Simulation summary

KBO2 in R-3c, no. 167
functional: DFT (r2SCAN)
formation energy: -2.47 eV/atom
experimental value: formation enthalpy = -2.578 eV/atom (298 K)

gamma TiAl
functional: vdW-DF-cx
formation energy: -0.41 eV/atom
experimental value: formation enthalpy = -72.7 kJ/mol

SbAs in R3m, no. 160
functional: r2SCAN-L
formation energy: 0.01 eV/atom

Lu5Sn3 in P6_3/mcm, no. 193
functional: PET-MAD (a learned potential that was trained on r2SCAN), at its own relaxed structure and not DFT's
formation energy: -0.74 eV/atom

α-BeH2
functional: optB88-vdW
formation energy: -0.16 eV/atom
experimental value: BeH2 (phase not stated): formation enthalpy = -4.6 kcal/mol (298.15 K)

Ba2TbNbO6 in I4/m
functional: HSEsol
formation energy: -3.29 eV/atom

rock-salt NbC
functional: RPBE
formation energy: -0.50 eV/atom
experimental value: formation enthalpy = -0.7245 eV/atom (fcc, 298 K)

rock-salt SrS in Fm-3m
functional: DFT (PBEsol)
formation energy: -2.19 eV/atom
experimental value: formation enthalpy = -472.4 kJ/mol (298 K)